Computed values

tetragonal perovskite monostrontium ruthenate in I4/mcm; DFT (PBEsol); average DOS within approximately ±0.2 eV of the Fermi level 0.535 states/eV per atom; spin polarisation near the Fermi level -20.09 %; largest single-site spin moment (m<sub>max</sub>) 0.862 μ_B [observed: SrRuO3 (Pnma): ordered moment = 1.4 μB (for Ru, at a low temperature, by neutron diffraction, on a powder)]